Computed values

When F6 K1 Ta1 (R-3m) is calculated with r2SCAN0, the calculated band gap E<sub>g</sub> is 9.71 eV.
We ran r2SCAN on CuInTe2 (I-42d) and found that its volume per atom is 30.3 Å3/atom. In the lab, it shows a volume of 29.33 Å³/atom (diffraction).
When Ca1 Ge1 Li2 (Fm-3m) is calculated with r2SCAN, the ρ<sub>calc</sub> is 2.94 g/cm³, the E<sub>hull</sub> (compound itself excluded from the hull) is 29 meV atom⁻¹ and the cohesive energy is 2.77 eV/atom.
When D022 TaNi<sub>3</sub> is calculated with PBE, the net spin moment is 0.00 μ_B/atom.
When Ta2 V6 Zr1 (P-3m1) is calculated with PBE, the ΔH<sub>f</sub> is -0.04 eV/atom.
We ran r2SCAN+rVV10 on Br6 Cd2 Mn1 (P-31m) and found that its largest local moment is 4.51 μB, its saturation magnetisation μ_0M_s is 0.00 T and its E(lowest non-FM order) − E(FM) is -1 meV per magnetic atom.
We ran r2SCAN on Cu2 O4 Sc1 (P4<sub>2</sub>/mmc) and found that its volume per atom is 10.8 Å3/atom.
We ran r2SCAN+rVV10 on TaSiAs (P4/nmm) and found that its modulus of rigidity (G) is 112 GPa and its elastic modulus (E) is 276 GPa.
When KZrVF6 (F-43m) is calculated with r2SCAN+U, the net spin moment is 0.00 μ_B/atom.
We ran r2SCANh on C1 Mg1 N2 (R-3m) and found that its volume per atom is 10.8 Å3/atom.
We ran r2SCAN on Nb1 Ni1 Si1 (Pnma) and found that its modulus of rigidity (G) is 104.1 GPa and its elastic modulus (E) is 270 GPa.
We ran r2SCAN+rVV10 on Bi2 Ca1 Cs2 Sr1 (Pmc2<sub>1</sub>) and found that its ρ<sub>calc</sub> is 5.22 g/cm³, its E<sub>hull</sub> (compound itself excluded from the hull) is 32 meV atom⁻¹ and its cohesive energy is 2.69 eV/atom.